DFT results

| Formula | Symmetry | Method | Volume per atom [Å³ per atom] | measured |
|---|---|---|---|---|
| P$_3$SeTe$_4$Y$_8$ | R$\bar{3}$m | r²SCAN+rVV10 | 26 | - |
| Na$_6$O$_9$Se$_2$ | Fm$\bar{3}$m | r2SCAN | 14 | - |
| CsCl-type YSb | Pm-3m | r²SCAN+rVV10 | 27 | YSb (Fm-3m): volume = 29.28 Å³/atom (diffraction) |
| Ni$_2$Sr$_2$Zn | R$\bar{3}$m | r²SCAN+rVV10 | 27 | - |
| Ca$_2$P$_3$Pt$_7$Zr | I$\bar{4}$m2 | r2SCAN | 17 | - |
| BaMgAg2Au | Imm2 | r2SCAN | 25 | - |
| InIr | C2/m | r2SCAN | 18 | - |
| FeVTe4 | Pmn21 | r²SCAN+rVV10 | 25 | - |
| CoMnFeS4 | P4122 | r2SCAN | 17 | - |
| InMgSr | P4/nmm | r2SCAN | 31 | - |
| Ac$_5$N$_6$Np | C2/m | r2SCAN | 20 | - |
| F$_3$O$_3$V$_2$ | P1 | r²SCAN+U | 12 | - |
| GeRbSe$_3$Y | P2$_1$/m | r²SCAN+rVV10 | 30 | - |
| warwickite-type BCoFeO$_4$ | - | r²SCAN+U | 10 | - |
| Au$_4$Ba$_2$In$_3$Mg | P$\bar{4}$m2 | r2SCAN | 26 | - |
| AgLaSi | Immm | r2SCAN | 24 | - |